Calculated properties

PBEsol run on theta-manganese mononitride, +1.5% uniaxial strain along [110] finished: mean density of states in a window of roughly ±0.4 eV centred on EF = 0.525 states/eV per atom, maximum zone-centre phonon frequency ω_max of the modelled cell = 521.8 cm⁻¹, largest single-site spin moment (m_max) = 2.784 Bohr magnetons, total energy per atom referenced to zero strain = 2.114 meV atom⁻¹, axial stress under uniaxial loading (tensile positive) = 5.022 GPa [experimental value: unstrained MnN (theta-MnN, tetragonally distorted NaCl type, I4/mmm): ordered moment 3.3 μB (for Mn, 300 K, neutron powder diffraction)]